Computed values

At the r2SCAN level, HfNb₂Si₆ (No. 21) shows an E_f of -0.5 eV per atom.
According to r²SCAN+rVV10, Ge₂Bi₄Se₃Te₅ (No. 160) (remark: doubtful: it includes the strain energy of another functional's geometry) has an E_f of -0.2 eV per atom.
At the PET-OMat-S (machine-learned potential) level, Sn₃CdTe₄ (No. 221) shows an E_f of -0.3 eV per atom.
At the MACE-MPA-0 (machine-learned potential) level, GaIn₄NSb₄ (No. 8) shows an E_f of 0.0 eV per atom.
According to rev-vdW-DF2, SnGeO2 (Cm) has an E_f of -1.3 eV per atom.
According to MACE-MPA-0 (machine-learned potential), FeHfH₂ (No. 65) has an E_f of -0.3 eV per atom.
At the PET-OMAD-S (machine-learned potential) level, Ta5Pt3Si8 (Pm) shows an E_f of -0.5 eV per atom.
At the PET-OMat-S (machine-learned potential) level, RuNiSi4 (C2/m) shows an E_f of -0.4 eV per atom.
At the PBEsol level, cubic double perovskite barium yttrium ruthenium oxide shows an E_f of -2.6 eV per atom.
According to PBE, cubic dimagnesium germanide has an E_f of -0.3 eV per atom. Measurements on it find a formation enthalpy of -115.2 kJ/mol (cubic, 298 K).
At the PET-OMAD-S (machine-learned potential) level, ZrSiC₂ (No. 186) shows an E_f of 0.0 eV per atom.
According to PBE, zinc tin trioxide (No. 155) has an E_f of -1.5 eV per atom.
At the SevenNet-l3i5 (machine-learned potential) level, SbNbP₂Cl₂ (No. 156) (remark: doubtful: it includes the strain energy of another functional's geometry) shows an E_f of -0.3 eV per atom.
At the PET-MAD-S 1.6 (machine-learned potential) level, AlGa₂As₃ (No. 156) (ordered P3m1 structure with 17% unlike-atom pairs) shows an E_f of -0.5 eV per atom.
According to SCAN, NaLi₂As (No. 225) has an E_f of -0.7 eV per atom.
According to PET-MAD-S 1.6 (machine-learned potential), Pb₄SSe₃ (No. 25) (Pm before optimization) (remark: doubtful: it includes the strain energy of another functional's geometry) has an E_f of -0.7 eV per atom.
At the MACE-MPA-0 (machine-learned potential) level, V₃Zr₂C₂N₃ (No. 107) shows an E_f of -0.9 eV per atom.
According to vdW-DF-C09, ReNbS₃Te (No. 156) (remark: doubtful: it includes the strain energy of another functional's geometry) has an E_f of -0.7 eV per atom.
At the MACE-MPA-0 (machine-learned potential) level, Ni₂Fe₃Re₃ (No. 38) shows an E_f of 0.0 eV per atom.
At the optB88-vdW level, NbSiC₂ (No. 186) (remark: doubtful: it includes the strain energy of another functional's geometry) shows an E_f of 0.1 eV per atom.
At the MACE-MPA-0+D3(BJ) (machine-learned potential) level, K2LaScTe4 (C2/m) shows an E_f of -1.4 eV per atom.
According to PBEsol, Cu₇Mo₃Ti₃ (No. 160) has an E_f of 0.0 eV per atom.
At the PET-MAD-S 1.6 (machine-learned potential) level, LuCuF2Cl2 (P4mm) (remark: doubtful: it includes the strain energy of another functional's geometry) shows an E_f of -2.5 eV per atom.
At the PET-OMat-S (machine-learned potential) level, NiCo₅Ta₂Ti₂ (No. 99) shows an E_f of -0.2 eV per atom.
At the LDA level, NiMnP₂S₆ (No. 5) (remark: doubtful: it includes the strain energy of another functional's geometry) shows an E_f of -0.3 eV per atom.
At the SCAN level, mercury thioindate (No. 82) (remark: doubtful: it includes the strain energy of another functional's geometry) shows an E_f of -0.6 eV per atom.
According to MACE-MPA-0 (machine-learned potential), GeSiO₄ (No. 164) has an E_f of -2.3 eV per atom.
At the PBEsol level, alpha-trisilicon tetranitride (No. 159) shows an E_f of -1.3 eV per atom. Measurements on it find a formation enthalpy of -828.7 kJ/mol (powder, 298.15 K, fluorine combustion calorimetry).
According to PBE, WMoSe₆ (No. 99) has an E_f of 0.1 eV per atom.
At the SevenNet-0 (machine-learned potential) level, Ga₂Y (No. 191) shows an E_f of -0.7 eV per atom. Experiment gives it a formation enthalpy of -204.3 kJ/mol, or -0.7058 eV/atom (powder, high-temperature direct synthesis calorimetry).
At the MACE-MPA-0 (machine-learned potential) level, TaAlSr₂S₆ (No. 12) shows an E_f of -1.4 eV per atom.
According to PBEsol, Al₄PAs₃ (No. 7) has an E_f of -0.5 eV per atom.